crystal; symmetry; system; method; remark; result; lab value
iridium triantimonide; #204; uniaxially strained by +1.6% along [111]; DFT-PBEsol; doubtful: the gap is so narrow that the bands may be crossed or inverted; calculated band gap 0.12 eV; -
LiLaV2O7; #119; -; DFT-r2SCAN; -; effective mass of electrons 0.50 m₀; -
Al6N5P; #156; -; PET-OMat-S (machine-learned potential); -; atomic volume 11.9 Å³ per atom; -
palladium; -; -; revTPSS; -; "DOS near E_F (about ±0.2 eV) 2.075 states/eV per atom; Fermi velocity averaged over the Fermi surface 2.966 10⁵ m/s; G_Hill 53.84 GPa; E_Hill 148.6 GPa; C11 246.4 GPa; C12 186.6 GPa"; shear modulus = 43.44 GPa (fcc (A1)), Young's modulus = 121 GPa (fcc, 293 K, dynamic), C11 = 227 GPa (single crystal), C12 = 176.04 GPa (single crystal, 300 K)
Fe3AlO6; #146; +1.6% strain along the [0001] axis, no transverse cell relaxation; DFT-PBE; -; "harmonic mean of the directional hole effective masses 1.358 m₀; maximum site-projected spin moment 3.781 μB; E_strained − E_unstrained 2.000 meV atom⁻¹; uniaxial stress σ (positive in tension) 4.500 GPa"; -
CaPb2Sb2; I4/mmm; at 4 GPa; PBE+D3; -; DOS near E_F (about ±0.2 eV) 0.424 states/eV per atom; -
Pb6S3SeTe2; #12; -; DFT-r2SCAN; -; formation energy -0.60 eV per atom; -
CdBi4Te7; #164; at 4 gigapascals; B3LYP; -; calculated band gap 0.89 eV; -
InLiO; #123; -; MS2; -; "DOS near E_F (about ±0.2 eV) 0.164 states/eV per atom; Fermi velocity averaged over the Fermi surface 7.614 10⁵ m/s"; -
WMo; Pmm2; +2.4% uniaxial strain along [010]; DFT-PBEsol; -; "DOS near E_F (about ±0.2 eV) 0.534 states/eV per atom; uniaxial stress σ (positive in tension) 8.230 GPa"; -
rock-salt strontium telluride; -; -; DFT-PBE; -; calculated minimum direct band gap 2.828 eV; smallest direct gap = 3.6 eV (optical spectroscopy)
Pt3SeS5; #156; (0001) biaxial strain, ε = +3%; rev-vdW-DF2; -; ε_⊥ (normal to the (0001) plane) -5.279 %; -
Sn3Si2; #8; (001) biaxial strain, ε = -1%; SevenNet-0 (machine-learned potential); -; atomic volume 28.9 Å³ per atom; -
β-magnesium silicide; -; lattice fixed to that of Mg2Ge; WC; -; calculated band gap 0.18 eV; unstrained Mg2Si (antifluorite, Fm-3m): band gap = 0.77 eV (0 K, indirect)
FeCuBC; #38; -; DFT-PBEsol; not the ground state; atomic volume 8.0 Å³ per atom; -
InAlN2; R-3m; -; DFT-PBEsol; -; static dielectric constant ε_0 28.7; -
In3Te2S; #164; (0001) biaxial strain, ε = -1.5%; WC; -; calculated band gap 0.00 eV; -
L10 TiGa; -; uniaxially strained by +1.2% along [001]; DFT-PBE; -; "DOS near E_F (about ±0.2 eV) 0.725 states/eV per atom; Fermi velocity averaged over the Fermi surface 4.157 10⁵ m/s; E_strained − E_unstrained 0.743 meV atom⁻¹; uniaxial stress σ (positive in tension) 1.549 GPa"; -
SnSi2; #74; lattice fixed to that of GeSi2; DFT-PBEsol; -; "average nearest-neighbor distance ⟨d_NN⟩ 2.316 Å; Sn-site bond length averaged over the 4 nearest neighbours 2.566 Å"; -
Sc4InN5; #71; (010) biaxial strain, ε = +1.6%; DFT (LDA); -; atomic volume 11.5 Å³ per atom; -
copper scandium oxide; #160; -; DFT-r2SCAN; doubtful: it includes the strain energy of another functional's geometry; formation energy -2.25 eV per atom; -
AlB2-type niobium diboride; #191; -; DFT-PBEsol; -; min. optical phonon freq. at Γ (imag. as negative) 434.4 cm^-1; -
CdCoO3; #123; at 4 gigapascals; DFT-PBE; -; magnetic moment per atom 0.46 μB per atom; -
LaNi2Sn2; #139; at 8 gigapascals; DFT (LDA); -; atomic volume 18.5 Å³ per atom; -